Calculated properties

FeCo (Fd-3m) by r2SCAN → formation enthalpy -0.1 eV/atom
MgNi3C (Pm-3m), (100) face by r2SCAN → r²SCAN ΔE_ads(H) -0.69 eV
ZrCuSiAs-type LaZnAsO, gap: HSE06, wavelength: 589, thickness: 500 by r2SCAN with independent particles and HSE06's gap, at long wavelengths → static refractive index in the independent-particle approximation 2.94, long-wavelength birefringence in the independent-particle approximation 0.178
Ba6CaHf(BO3)6 (R-3) by r2SCAN → formation enthalpy -3.1 eV/atom
Cd24Be7SnSe32 (P-43m) by PBEsol → net spin moment 0.0 Bohr magnetons per atom
ordered CuIn0.5Ga0.5Te2 (I-4) by an optimally tuned hybrid with spin-orbit coupling → calculated band gap Eg 1.1 eV; vs measured: CuIn0.5Ga0.5Te2 (alloy, I-42d): band gap = 1.27 eV (film, optical absorption)
La4SiO2 (R-3m) by r2SCAN → formation enthalpy -1.8 eV/atom
TaNb6Au (Pm-3) by r2SCAN → formation enthalpy -0.1 eV/atom
Y2Mn3RuGe4 (P-4m2), (001) surface by r2SCAN → surface energy 1.5 J/m^2
α-GeSe (Pnma) by rev-vdW-DF2 → mass density 5.36 g/cm³, decomposition energy ΔEd (compound minus competing phases) 7 meV/atom; vs measured: density = 5.52 g/cm³ (orthorhombic)
Zn2Ta2O7 (C2/m) by r2SCAN → net spin moment 0.0 Bohr magnetons per atom
Ba5Ga5Pb (P-6m2), (0001) face by r2SCAN → r²SCAN adsorption energy of CO -0.89 eV
Lu2Cu2Ga3 (Cmmm) by r2SCAN → net spin moment 0.0 Bohr magnetons per atom
CaCu4P2 (P42/mnm) by r2SCAN+rVV10 → cell volume per atom 14 Å³ per atom
alpha-NaFeO2-type SrHfN2 (R-3m) by r2SCAN+rVV10 → cell volume per atom 14 Å³ per atom
Rb3Y(BO3)2 (P-3m1) by r2SCAN → shear modulus G 21 GPa, tensile modulus 55 GPa
W2Mo3Si3 (Ibam) by r2SCAN → calculated band gap Eg 0.0 eV
Ga2SnBr6 (R3) by the RPA on formation and cohesion (on r2SCAN's orbitals) (remark: from white Sn) → ACFDT-RPA formation energy -0.85 eV/atom
ZnSiF6 (R-3) by r2SCAN+rVV10 → shear modulus G 42 GPa, tensile modulus 97 GPa
CsMg4P3 (P4/mmm) by r2SCAN+rVV10 → formation enthalpy -0.8 eV/atom
Dy3Ni4Si4 (Immm) by r2SCAN → mass density 7.68 g/cm³, decomposition energy ΔEd (compound minus competing phases) 0 meV/atom, total DOS at the Fermi energy 0.61 per eV per atom
Cs4SiTe4 (P-43n) by r2SCAN+rVV10 → cell volume per atom 48 Å³ per atom; vs measured: volume = 47.64 Å³/atom (293 K, diffraction)
Y12Sn4SiS28 (P1) by r2SCAN+rVV10 → calculated band gap Eg 2.0 eV
Ti2SnO6 (P-31m) by r2SCANh → calculated band gap Eg 3.3 eV